[PET-OMAD-S (machine-learned potential)] ZrSnC2 (P3m1): average volume per atom = 16.1 Å3/atom
[DFT-PBEsol] rutile WO2 (P42/mnm), +0.5% biaxial strain in the (100) plane: electronic DOS in a window of about ±0.2 eV centered on the Fermi energy = 0.257 states/eV per atom, Drude plasma energy ħω_p averaged over directions = 4.241 eV, ρ_0λ averaged over transport directions = 15.93 10⁻¹⁶ Ω m², strain energy E_s = 0.649 meV/atom, average in-plane normal stress (+ tensile, − compressive) = 1.880 GPa
[DFT-r2SCAN] IrWO₅ (Amm2, orthorhombic): electronic DOS in a window of about ±0.2 eV centered on the Fermi energy = 0.232 states/eV per atom
[PET-OMAD-S (machine-learned potential)] CaTlN (P4/nmm, tetragonal): average volume per atom = 18.9 Å3/atom
[DFT (LDA)] Ba4SbP (P4/mmm), on the lattice of Ba4AsP: electronic DOS in a window of about ±0.2 eV centered on the Fermi energy = 0.699 states/eV per atom
[PET-OMAD-S (machine-learned potential)] ordered Ta₀.₇₅Nb₀.₂₅ (Cmcm, orthorhombic) (remark: without LO-TO splitting): maximum zone-center phonon frequency (no LO-TO splitting) = 189 cm-1
[DFT-HSE06] LiCu3TiTe4 (P-43m), +3% biaxial strain in the (111) plane: calculated bandgap = 1.79 eV [observed: unstrained LiCu3TiTe4 (P-43m): band gap = 1.34 eV (powder, diffuse reflectance)]
[GFN1-xTB (tight binding)] ordered Sn₀.₀₆₂₅Ge₀.₇₅Si₀.₁₈₇₅ (P3m1, trigonal), -1.5% (0001) biaxial strain: average volume per atom = 23.8 Å3/atom
[DFT-r2SCAN] L12 FePd₃: electronic DOS in a window of about ±0.2 eV centered on the Fermi energy = 0.567 states/eV per atom, Fermi velocity averaged over the Fermi surface = 4.060 10⁵ m/s, spin polarisation near the Fermi level = -44.71 %, maximum local spin moment = 3.577 Bohr magnetons [observed: ordered moment = 3 μB (for Fe, atomically ordered, neutron diffraction)]
[DFT-HSE06] RbIr₂As₂ (I4/mmm, tetragonal): average volume per atom = 22.8 Å3/atom
[optB88-vdW] Ca₂Pd₂Ag (Immm, orthorhombic) (remark: doubtful: it includes the strain energy of another functional's geometry): E_form = -0.68 eV atom⁻¹
[r²SCAN+D3(BJ)-ATM] CdBi2HfO6 (R3), on the lattice of MgBi2HfO6 (remark: without LO-TO splitting): maximum zone-center phonon frequency (no LO-TO splitting) = 717 cm-1
[DFT-r2SCAN] Zn7S4TeSe2 (Cm): average volume per atom = 21.6 Å3/atom
[DFT-HSE06] CdY3N (Pmmm): electronic DOS in a window of about ±0.2 eV centered on the Fermi energy = 0.452 states/eV per atom, VRH shear modulus G = 37.35 GPa, modulus of elasticity (Hill average) = 94.38 GPa, ν_H = 0.264, longitudinal wave velocity of the polycrystalline aggregate = 4.508 km/s, v_t (polycrystal) = 2.554 km/s
[DFT-PBEsol] Ti₅HfN₆ (P-3m1, trigonal): average volume per atom = 9.7 Å3/atom
[r²SCAN+D3(BJ)] ZnAsS₃ (C2/m, monoclinic): E_form = -0.38 eV atom⁻¹
[DFT-HSE06] GeSn₂Te₃ (C2/m, monoclinic): calculated bandgap = 0.30 eV
[DFT-PBEsol] Ag₂ZnIn (R3m, rhombohedral): ρ_0λ averaged over transport directions = 10.12 10⁻¹⁶ Ω m², basal-plane ρλ = 9.796 10⁻¹⁶ Ω m², c-axis resistivity–mean free path product = 10.83 10⁻¹⁶ Ω m², ν_H = 0.411, longitudinal wave velocity of the polycrystalline aggregate = 3.187 km/s, v_t (polycrystal) = 1.237 km/s
[GAM] SnPbGe₃Si₃ (Pm, monoclinic), +1.6% (001) biaxial strain: strain energy E_s = 4.683 meV/atom, average in-plane normal stress (+ tensile, − compressive) = 1.871 GPa
[SevenNet-l3i5 (machine-learned potential)] Sc₃Ni₂Zn (P4/mmm, tetragonal): E_form = -0.48 eV atom⁻¹
[DFT-PBEsol] WPt₃ (P6₃/mmc, hexagonal): average volume per atom = 15.1 Å3/atom
[DFT-PBEsol] ordered Cd₀.₈Hg₀.₂S (I-4m2, tetragonal) (remark: doubtful): static dielectric constant = 12.1
[DFT-PBEsol] HfTiBS (R3m, rhombohedral): second-order elastic constant C13 = 89.07 GPa, second-order elastic constant C33 = 320.8 GPa, second-order elastic constant C44 = 136.2 GPa, Drude plasma energy ħω_p averaged over directions = 3.671 eV, ħω_p,ab = 4.205 eV, ħω_p,c = 2.254 eV
[PET-OMAD-S (machine-learned potential)] In₄BP₂Sb₃ (R3m, rhombohedral) (remark: without LO-TO splitting): maximum zone-center phonon frequency (no LO-TO splitting) = 653 cm-1